Computed values

Formula & Symmetry & Case & Theory & Volume per atom [Å^3/atom] & experimental value \\
\hline
α-magnesium & - & - & MEAM (force field) & 23.2 & volume 23.79 Å³/atom (diffraction) \\
c-boron phosphide & - & - & GFN1-xTB (tight binding) & 12.0 & volume 11.68 Å³/atom (diffraction) \\
OsSe2 & Pa-3 & - & DFT-PBEsol & 17.5 & volume 17.52 Å³/atom (diffraction) \\
TaNbN2 & Pmm2 & - & DFT-PBE & 10.9 & - \\
GaAlN2 & R3m & +0.8% biaxial strain in the (0001) plane & PET-MAD-S 1.6 (machine-learned potential) & 11.1 & - \\
shandite-type Sn2Ni3S2 & R-3m & at a pressure of 5 GPa & DFT-PBE & 15.7 & Sn2Ni3S2 (R-3m) at ambient pressure: volume 16.19 Å³/atom (diffraction) \\
ZnK4As2 & R-3m & - & PET-MAD-S 1.6 (machine-learned potential) & 36.2 & volume 36.67 Å³/atom (293 K, diffraction) \\
Al2GaPN4 & I-42m & - & DFT-PBEsol & 11.0 & - \\
B3PN2 & Imm2 & - & PBE+D3(BJ) & 7.7 & - \\
B2 YMg & Pm-3m & - & DFT-PBE & 27.5 & volume 27.20 Å³/atom (diffraction) \\
B1 hafnium nitride & - & - & DFT-PBE & 11.8 & volume 11.53 Å³/atom (diffraction) \\
B2AsBi & P-4m2 & - & PET-MAD-S 1.6 (machine-learned potential) & 16.9 & - \\
fcc aluminum & - & - & MACE-MPA-0 (machine-learned potential) & 16.5 & volume 16.60 Å³/atom (diffraction) \\
NiRuNbSi2 & I-4m2 & - & DFT (LDA) & 13.4 & - \\
Li2O & Fm-3m & - & DFT-PBEsol & 8.0 & volume 8.23 Å³/atom (diffraction) \\
barium hydride iodide & P4/nmm & - & DFT-PBE & 29.8 & volume 28.73 Å³/atom (diffraction) \\